DFT results

* SnHfS2Se2 (space group P3m1): hybrid DFT (HSE06) theoretical minimum direct energy gap 1.982 eV
* Ca$_{3}$F$_{8}$Pb (space group #221): DFT (PBEsol) theoretical minimum direct energy gap 5.555 eV
* C$_{2}$GeSi (space group #160), pressurized to 15 GPa: LMBJ theoretical minimum direct energy gap 2.685 eV
* AlCdGaS$_{2}$SeTe (space group #1), in the MgGaAlSeS$_{2}$Te lattice: DFT (PBEsol) theoretical minimum direct energy gap 1.580 eV
* Zn2CdHgS3Se (space group Pm), -2.4% biaxial strain in the (001) plane: hybrid DFT (HSE06) theoretical minimum direct energy gap 1.516 eV, E$_{strain}$ 8.520 meV/atom, avg. in-plane stress (+ = tension) -2.441 GPa
* La$_{2}$O$_{3}$ (space group #60): DD-r2SCANH theoretical minimum direct energy gap 6.344 eV [expt.: La2O3 (C-form, Ia-3): optical gap = 5.6 eV (film, onset of strong absorption, UV absorption edge)]
* Ga4AlBN6 (space group R3), +2% uniaxial strain along [0001], other dimensions held: DFT (PBEsol) theoretical minimum direct energy gap 2.462 eV
* GeIKO$_{6}$ (space group #149), +1.2% strain applied along the [1$\bar{1}$00] axis: OFR2 theoretical minimum direct energy gap 2.789 eV
* GeN$_{2}$OSi (space group #1), -0.75% equibiaxial strain in (001): hybrid DFT (HSE06) theoretical minimum direct energy gap 5.498 eV, E$_{strain}$ 1.079 meV/atom, avg. in-plane stress (+ = tension) -1.880 GPa
* Cu$_{2}$HgSe$_{3}$SnTe (space group #8), under biaxial strain of -1.5% in the (010) plane, other dimensions fixed: HISS+SOC (remark: doubtful) theoretical minimum direct energy gap 0.536 eV
* K$_{2}$O$_{4}$PbZn (space group #10): evGW@r2SCAN theoretical minimum direct energy gap 3.316 eV
* SICl (space group P1), on the lattice of SeICl: r2SCAN+D3(BJ) theoretical minimum direct energy gap 1.658 eV
* CdF$_{2}$I$_{2}$Rb$_{2}$ (space group #139), -0.5% equibiaxial strain in (001): DFT (r2SCAN) theoretical minimum direct energy gap 3.069 eV
* AuGaZr (space group #216), +1.5% [001] uniaxial strain, lateral dimensions fixed: PBEsol+SOC theoretical minimum direct energy gap 0.378 eV
* NaTlS (space group P3m1): GW (G₀W₀@HSE06) theoretical minimum direct energy gap 2.760 eV
* wurtzite GaP (space group #186), -1.5% equibiaxial strain in (10$\bar{1}$0): optB88-vdW theoretical minimum direct energy gap 1.147 eV [expt.: GaP (P63mc): band gap = 2.19 eV (nanostructure, film, 10 K, photoluminescence excitation)]
* Bi$_{2}$KRbZn$_{2}$ (space group #164): TASK (remark: doubtful: the gap is so narrow that the bands may be crossed or inverted) theoretical minimum direct energy gap 0.117 eV
* Bi$_{2}$Ca$_{2}$SSr$_{2}$ (space group #139), -3% strain applied along the [001] axis: MN12-SX theoretical minimum direct energy gap 1.642 eV
* AlIn$_{3}$P$_{4}$ (space group #121), under biaxial strain of -2.4% in the (100) plane, other dimensions fixed: hybrid DFT (HSE06) theoretical minimum direct energy gap 2.263 eV [expt.: AlIn3P4 (alloy, P63mc): band gap = 2.05 eV (nanostructure, 300 K, cathodoluminescence)]
* Li$_{2}$Se$_{4}$SnTh (space group #10), -1% equibiaxial strain in (001): DD-r2SCANH theoretical minimum direct energy gap 1.737 eV
* BaCdOS (space group P63mc): mBJ theoretical minimum direct energy gap 3.352 eV
* ClGeH$_{3}$ (space group #36), pressurized to 1.5 GPa: HISS theoretical minimum direct energy gap 6.787 eV
* Ba$_{3}$Ga$_{4}$O$_{9}$ (space group #166): r2SCAN+rVV10 theoretical minimum direct energy gap 2.935 eV
* C$_{3}$Si$_{2}$ (space group #119): PBEsol+D3(BJ) theoretical minimum direct energy gap 1.490 eV
* Li$_{3}$NaSe$_{2}$ (space group #115): rMGGAC theoretical minimum direct energy gap 4.045 eV
* HfPtS$_{8}$Sn$_{2}$ (space group #12): DD-r2SCANH theoretical minimum direct energy gap 1.821 eV
* CGe (space group #136): hybrid DFT (HSE06) theoretical minimum direct energy gap 3.220 eV
* Mg$_{2}$Se$_{4}$TeZn$_{3}$ (space group #44), pressurized to 2 GPa: TPSSh theoretical minimum direct energy gap 2.278 eV
* CsKRb2Mg4P4 (space group I4mm), +1% biaxial strain in the (100) plane: PBE0 theoretical minimum direct energy gap 2.864 eV
* wurtzite BP, -0.8% strain applied along the [0001] axis: hybrid DFT (HSE06) theoretical minimum direct energy gap 3.608 eV [expt.: BP (F-43m): smallest direct gap = 4.25 eV (film, photo- and electroreflectance)]
* AlB$_{2}$InN$_{4}$ (space group #6), in the GaAlB$_{2}$N$_{4}$ lattice: hybrid DFT (HSE06) theoretical minimum direct energy gap 4.080 eV
* Cs2AlF5 (space group P4/mmm): hybrid DFT (HSE06) theoretical minimum direct energy gap 7.811 eV